r2SCAN+U gives Mg<sub>9</sub>Mo<sub>3</sub>O<sub>16</sub> in P2 a computed minimum vertical gap between the valence and conduction bands of 1.58 eV. DFT-HSE06 predicts that Ba<sub>2</sub>ZrSe<sub>2</sub>S<sub>2</sub> in I4/mmm has a computed minimum vertical gap between the valence and conduction bands of 1.17 eV, a computed E<sub>g</sub> (with SOC) of 1.07 eV, a calculated density of 4.79 g/cm^3 and an energy relative to the most stable decomposition products of -24 meV per atom. DFT-HSE06 gives red lead in P4<sub>2</sub>/mbc a computed minimum vertical gap between the valence and conduction bands of 2.23 eV, a computed E<sub>g</sub> (with SOC) of 2.11 eV, a calculated density of 8.61 g/cm^3 and an energy relative to the most stable decomposition products of -41 meV per atom. In the lab, it shows a band gap of 2.14 eV (red lead) and a density of 9.1 g/cm³ (minium, given as specific gravity). DFT-HSE06 predicts that CsRb<sub>2</sub>Br<sub>2</sub>Cl in I4/mmm has a computed minimum vertical gap between the valence and conduction bands of 5.62 eV. DFT-HSE06 gives ordered Sn<sub>0.7</sub>Ge<sub>0.3</sub>O<sub>2</sub> in Cmmm a computed minimum vertical gap between the valence and conduction bands of 2.87 eV and a computed E<sub>g</sub> (with SOC) of 2.87 eV. DFT-r2SCAN gives La2O3 in C2/m a computed minimum vertical gap between the valence and conduction bands of 3.55 eV. Experimentally, La2O3 (C-form, Ia-3) has an optical gap of 5.6 eV (film, onset of strong absorption, UV absorption edge). r2SCAN+rVV10 gives K10Cd5OTe9 in C2/m a computed minimum vertical gap between the valence and conduction bands of 2.12 eV. DFT-HSE06 gives Co2AsP3 in P21 a computed minimum vertical gap between the valence and conduction bands of 0.78 eV and a computed E<sub>g</sub> (with SOC) of 0.75 eV. DFT-HSE06 gives MgAl2Te4 in I-4 a computed minimum vertical gap between the valence and conduction bands of 2.98 eV and a computed E<sub>g</sub> (with SOC) of 2.65 eV. DFT-HSE06 predicts that InSn<sub>2</sub>Te<sub>2</sub>Br in P2<sub>1</sub>/m has a computed minimum vertical gap between the valence and conduction bands of 0.83 eV. DFT-HSE06 gives magnesium nitride in R-3c a computed minimum vertical gap between the valence and conduction bands of 2.31 eV. Experimentally, Mg3N2 (Ia-3) has a band gap of 2.8 eV. DFT-HSE06 gives K2MgZnAs2 in Ibam a computed minimum vertical gap between the valence and conduction bands of 1.76 eV. DFT-HSE06 predicts that magnesium sulfide in F-43m has a computed minimum vertical gap between the valence and conduction bands of 4.57 eV. DFT-HSE06 predicts that CuGa<sub>3</sub>Te<sub>5</sub> in P2<sub>1</sub>3 has a computed minimum vertical gap between the valence and conduction bands of 1.64 eV. DFT-HSE06 gives ordered Sn<sub>0.5</sub>Ge<sub>0.5</sub>Se in Pm a computed minimum vertical gap between the valence and conduction bands of 1.32 eV. DFT-HSE06 gives Sr<sub>2</sub>PdO<sub>3</sub> in Pmm2 a computed minimum vertical gap between the valence and conduction bands of 2.02 eV and a computed E<sub>g</sub> (with SOC) of 1.75 eV. HSE06+D3 gives RbKLiAlAs<sub>2</sub> in Cmce a computed minimum vertical gap between the valence and conduction bands of 2.33 eV, a computed E<sub>g</sub> (with SOC) of 2.17 eV, a calculated density of 3.61 g/cm^3 and an energy relative to the most stable decomposition products of 8 meV per atom. DFT-HSE06 gives LaBN2 in P-1 a computed minimum vertical gap between the valence and conduction bands of 3.41 eV and a computed E<sub>g</sub> (with SOC) of 3.24 eV. DFT-HSE06 gives Fr<sub>3</sub>SbTe<sub>3</sub> in Pnma a computed minimum vertical gap between the valence and conduction bands of 1.90 eV. DFT-HSE06 predicts that NaPr<sub>2</sub>RuO<sub>6</sub> in P2<sub>1</sub>/c (remark: 4f levels left out) has a computed minimum vertical gap between the valence and conduction bands of 2.86 eV. DFT-HSE06 predicts that lutetium pyrosilicate in Fd-3m has a computed minimum vertical gap between the valence and conduction bands of 7.16 eV. In experiments on Lu2Si2O7 (C2/m), the optical gap is 7.15 eV (10 K, exciton peak in synchrotron VUV luminescence excitation). DFT-HSE06 gives Ti2SnO6 in C2/m a computed minimum vertical gap between the valence and conduction bands of 4.10 eV, a computed E<sub>g</sub> (with SOC) of 4.02 eV, a calculated density of 4.93 g/cm^3 and an energy relative to the most stable decomposition products of 57 meV per atom. DFT-HSE06 gives BaIn2Te4 in Cccm a computed minimum vertical gap between the valence and conduction bands of 2.15 eV. DFT-HSE06 gives Al2GeO5 in Pnnm a computed minimum vertical gap between the valence and conduction bands of 5.74 eV, a calculated density of 3.80 g/cm^3 and an energy relative to the most stable decomposition products of 9 meV per atom. DFT-HSE06 predicts that Ba<sub>4</sub>Sr<sub>12</sub>LaAsS<sub>16</sub> in P-1 has a computed minimum vertical gap between the valence and conduction bands of 2.17 eV. DFT-HSE06 predicts that LiIn2AsTeSe in Imm2 has a computed minimum vertical gap between the valence and conduction bands of 1.13 eV and a computed E<sub>g</sub> (with SOC) of 1.03 eV. DFT-HSE06 gives V<sub>2</sub>TeO<sub>7</sub> in P2<sub>1</sub>2<sub>1</sub>2<sub>1</sub> a computed minimum vertical gap between the valence and conduction bands of 4.20 eV and a computed E<sub>g</sub> (with SOC) of 4.10 eV. DFT-r2SCAN predicts that Ca<sub>3</sub>Mg<sub>2</sub>Ge<sub>2</sub>WO<sub>12</sub> in I4<sub>1</sub>/acd has a computed minimum vertical gap between the valence and conduction bands of 3.35 eV. DFT-HSE06 predicts that Ba<sub>2</sub>Al(PO<sub>4</sub>)<sub>2</sub>(OH) in P2<sub>1</sub>/m has a computed minimum vertical gap between the valence and conduction bands of 7.13 eV. HSE06+D3 predicts that InNHCl in Pm has a computed minimum vertical gap between the valence and conduction bands of 1.29 eV, a computed E<sub>g</sub> (with SOC) of 1.29 eV, a calculated density of 4.43 g/cm^3 and an energy relative to the most stable decomposition products of 68 meV per atom. DFT-HSE06 predicts that magnesium sulfate in I-4 has a computed minimum vertical gap between the valence and conduction bands of 7.48 eV. DFT-HSE06 predicts that K<sub>2</sub>Ba<sub>5</sub>Mg<sub>4</sub>Mn<sub>8</sub>As<sub>12</sub> in I4/mmm has a computed minimum vertical gap between the valence and conduction bands of 1.10 eV.